Simulation summary

| Compound | Symmetry | Method | Result | experimental value |
|---|---|---|---|---|
| BaSiB2O6 | P21/c, no. 14 | r2SCAN | calculated density 4.02 g/cm³; energy relative to the most stable decomposition products 48 meV atom⁻¹; cohesive energy per atom 6.54 eV atom⁻¹ | - |
| FeBr3 | Pnnm, no. 58 | r2SCAN+U+rVV10 | formation enthalpy -0.6 eV atom⁻¹ | FeBr3 (R-3): formation enthalpy = -64.1 kcal/mol (298 K) |
| Ti6GeSb | Pm-3, no. 200 | r2SCAN | calculated density 5.86 g/cm³; energy relative to the most stable decomposition products 45 meV atom⁻¹; cohesive energy per atom 4.74 eV atom⁻¹; electronic density of states at the Fermi level N(EF) 1.14 per eV per atom | - |
| Zr5BSb3 | P63/mcm, no. 193 | r2SCAN | energy relative to the most stable decomposition products -13 meV atom⁻¹; electronic density of states at the Fermi level N(EF) 0.31 per eV per atom | - |
| TaAlBa2O6 | Fm-3m, no. 225 | r2SCAN | calculated density 7.58 g/cm³; energy relative to the most stable decomposition products 0 meV atom⁻¹ | - |
| MnNaAs | P4/nmm, no. 129 | r2SCAN+rVV10 | calculated density 4.20 g/cm³; cohesive energy per atom 3.22 eV atom⁻¹ | density = 4.09 g/cm³ (Cu2Sb type, measured density) |
| LiZn4As3 | R-3m | PBE | calculated density 5.24 g/cm³; energy relative to the most stable decomposition products 28 meV atom⁻¹; cohesive energy per atom 2.13 eV atom⁻¹ | - |
| NaAlMoO5 | C2/c | PBE | formation enthalpy -2.2 eV atom⁻¹ | - |
| AuIrHfLi | F-43m, no. 216 | r2SCAN | calculated density 14.72 g/cm³; cohesive energy per atom 5.21 eV atom⁻¹; electronic density of states at the Fermi level N(EF) 0.46 per eV per atom | - |
| GaKTeO5 | P-1, no. 2 | r2SCAN | atomic volume 15 A^3/atom | - |
| CeBC | C2/m, no. 12 | r2SCAN | computed energy band gap 0.0 eV | - |
| SnBr2 | Pnma, no. 62 | HSE06 | computed minimum direct band gap 3.17 eV | band gap = 3.4 eV (powder, 300 K, diffuse reflectance) |
| Lu6Co6Ni16Al | Fm-3m | PBEsol | max. atomic moment 1.30 Bohr magnetons; saturation magnetization 0.32 T; modulus of the electron spin polarization P(EF) 59 %; E(lowest non-FM order) − E(FM) 21 meV per magnetic atom | - |
| YSb3F12 | Cm, no. 8 | r2SCAN+D3 | atomic volume 15 A^3/atom | - |
| Ca2MnO4 | Cmce | r2SCAN+U | formation enthalpy -2.8 eV atom⁻¹ | - |
| Ti2N2ICl | Pmm2, no. 25 | rev-vdW-DF2 | atomic volume 19 A^3/atom | - |